Calculated properties

FeGe(OH)6 (P1) by PBE+U => bulk modulus 73 GPa [experiment: FeGe(OH)6 (tetragonal stottite, P42/n): bulk modulus 78.4 GPa (single crystal, 300 K, high-pressure single-crystal X-ray diffraction)]
orthorhombic Cs2HgCl4 (Pnma, No. 62) by HSE => mean atomic volume 39 A^3/atom [experiment: volume 35.38 Å³/atom (diffraction)]
B2 RhAl (Pm-3m) by MACE-MPA-0 (a learned potential that was trained on PBE), at its own relaxed structure and not DFT's => mean atomic volume 14 A^3/atom
normal spinel ZnFe2O4 by PBE+U => Fe spin moment 3.92 μ_B, O spin moment 0.09 μ_B [experiment: ordered moment 4 μB (spinel, for Fe, extrapolated to 0 K)]
marcasite-type CrSb2 by r2SCAN0 => ΘD 287 K [experiment: Debye temperature 290 K (marcasite/loellingite type, 90 K, calorimetric, maximum of the temperature-dependent Debye temperature)]
orthorhombic CeTe3 (Cmcm, No. 63) by r2SCAN+rVV10 => cell length a 4.394 Å, b-axis lattice constant 26.108 Å, cell length c 4.390 Å [experiment: b = 26.02 Å (single crystal, X-ray diffraction, on the paper's own axes)]
cubic Tl2O3 (Ia-3, No. 206) by r2SCAN, corrected for spin-orbit coupling => enthalpy of formation -0.7 eV/atom [experiment: formation enthalpy -395 kJ/mol, or -0.819 eV/atom (C-M2O3 type, 298 K)]
hexagonal close-packed Zr by vdW-DF2 => isotropic modulus of rigidity 33.0 GPa, polycrystalline Young's modulus E 88.2 GPa, orientation-averaged Poisson's ratio 0.336, second-order elastic constant C11 137 GPa, second-order elastic constant C12 62.6 GPa, second-order elastic constant C13 63.3 GPa [experiment: shear modulus 34.34 GPa, Young's modulus 90 GPa, Poisson's ratio 0.33 (298 K, crystal bar), C11 143 GPa (hexagonal, single crystal, 298 K), C12 72.5 GPa (alpha, hcp, single crystal, 292.85 K, adiabatic), C13 67 GPa (experimental value quoted from Landolt-Börnstein)]
defect chalcopyrite ZnGa2S4 by r2SCAN0 => calculated min. direct gap 4.60 eV
1T-VSe2 (P-3m1) by revTPSS => bulk modulus 28 GPa [experiment: bulk modulus 46.5 GPa (1T trigonal, 300 K, high-pressure powder x-ray diffraction)]
pyrite-type OsTe2 by PBE+D3 => cell length a 6.407 Å [experiment: a = 6.382 Å (pyrite type)]
monoclinic CrS (C2/c, No. 15) by HSE06+D3 (remark: D3 may have made this false) => calculated energy band gap 1.6 eV